Within DFT (r2SCAN), Al2LaPt3 (P6/mmm, #191) is found to have a calculated band gap of 0.00 eV. CLi2N2 (I4/mmm, #139) was studied in r2SCAN+D4, where its ΔEf equals -0.79 eV atom⁻¹. Within DFT (r2SCAN), Sc2Ge2O7 (P41212) is found to have a high-frequency relative permittivity of 3.89, a lowest optical phonon frequency at Γ of 89 cm^-1, a top of the phonon spectrum at Γ with the LO–TO correction applied of 945 cm^-1 and an average frequency of the IR-active modes of 252 cm^-1. Zn(OH)2 (P-3m1) was studied in DFT (r2SCAN), where its net magnetization equals 0.00 μB/atom. NbO6TiY (P2_12_12_1, #19) was studied in hybrid DFT (HSE06), where its calculated minimum vertical gap between the valence and conduction bands equals 4.78 eV. AlO4V (I-4, #82) was studied in DFT (r2SCAN), where its ΔEf equals -2.82 eV atom⁻¹. Within DFT (r2SCAN), fluorite H2Hf is found to have a net magnetization of 0.00 μB/atom. Bi2Pb5 (R-3m, #166) was studied in r2SCAN+rVV10, where its mean atomic volume equals 30.5 Å³/atom. Within vdW-DF-cx, BaCdSTe (Cmc2_1, #36) is found to have a ΔEf of -1.29 eV atom⁻¹. ScTiCo6 (Fm-3m) was studied in DFT (r2SCAN), where its Fermi velocity (RMS average) equals 3.56 10⁵ m/s and its majority-minus-minority spin difference in the squared Drude plasma frequency Δ(ω_p²) equals -1.1 eV². Within r2SCAN, from the optical spectrum, Sb2SrZn (P4/nmm, #129) is found to have a free-carrier plasma energy of 4.46 eV. BeK3Sb3Zn2 (P-62m, #189) was studied in DFT (r2SCAN), where its mass per unit volume equals 3.80 g/cm^3 and its atomization energy per atom equals 2.34 eV atom⁻¹. Within r2SCAN+rVV10, AlReSi (I4mm, #107) is found to have a mass per unit volume of 9.97 g/cm^3 and an atomization energy per atom of 6.03 eV atom⁻¹. S3Y2 (R-3c, #167) was studied in DFT (r2SCAN), where its mean atomic volume equals 25.4 Å³/atom. Experiment gives S3Y2 (P21/m) a volume of 23.57 Å³/atom (293 K, diffraction). iodosodalite (Al3INa4O12Si3) was studied in DFT (r2SCAN), where its hydrostatic piezoelectric coefficient dh equals 0.0 pC/N, its highest piezoelectric charge constant in shear equals 8.0 pC/N and its largest squared coupling factor of the thickness-shear mode equals 4.7 %. antiperovskite La3InN (Pm-3m) was studied in DFT (r2SCAN), where its phonon-limited resistivity at 300 K along the most conductive direction (r2SCAN) equals 40.15 μΩ-cm, its maximum-to-minimum directional resistivity ratio from the r²SCAN functional equals 1, its phonon-limited resistivity at 77 K from the Ziman formula (r2SCAN) equals 6.85 μΩ-cm, its phonon-limited temperature coefficient of resistivity α (r2SCAN, 300 K) equals 0.365 % per K, its Drude mean free time of electrons at 300 K from the r2SCAN functional equals 12.8 fs and its r2SCAN plasma frequency equals 3.08 eV.